Computed values

CaAgAs [P63/mmc], on the lattice of CaAuAs by DFT (PBEsol) => shear modulus (Hill average) 31.98 GPa, Young's modulus (Hill average) 81.78 GPa, elastic constant C11 147.6 GPa, elastic constant C12 77.49 GPa, elastic constant C13 26.16 GPa, elastic constant C33 67.52 GPa
Pt2SSe3 [P3m1], +2.4% uniaxial strain along [11-20] by PBE+D3(BJ) => energy relative to the unstrained cell 4.773 meV/atom, uniaxial stress, positive in tension 3.391 GPa
ordered GeS₀.₂₅Se₀.₅Te₀.₂₅ [Pm, monoclinic], Pm ordering, 22% unlike pairs by r2SCAN+rVV10 => volume 24.2 Å³/atom
Au₄In₇Bi [Amm2, orthorhombic], (100) plane strained biaxially by +2.4%, remaining dimensions unchanged by optB88-vdW => density of states within about 0.4 eV of the Fermi level 0.380 states/eV per atom
ordered Mo₀.₅W₀.₅O₃ [P4mm, tetragonal] by GLLB-SC (remark: doubtful) => hole mass (harmonic mean over directions) 1.706 m_e
cubic perovskite BiAlO₃ [Pm3̄m, cubic], initially R3̄m by WC (remark: doubtful: it includes the strain energy of another functional's geometry) => energy relative to the Pm-3m structure -0.01 meV/atom
NbRu3O8 [Cmmm], -4.5% uniaxial strain along [100] by DFT-LDA => density of states within about 0.4 eV of the Fermi level 0.582 states/eV per atom
CaMg2Bi2 [P-3m1] by DFT (PBEsol) => volume 29.5 Å³/atom; vs measured: volume = 29.57 Å³/atom (173 K, diffraction)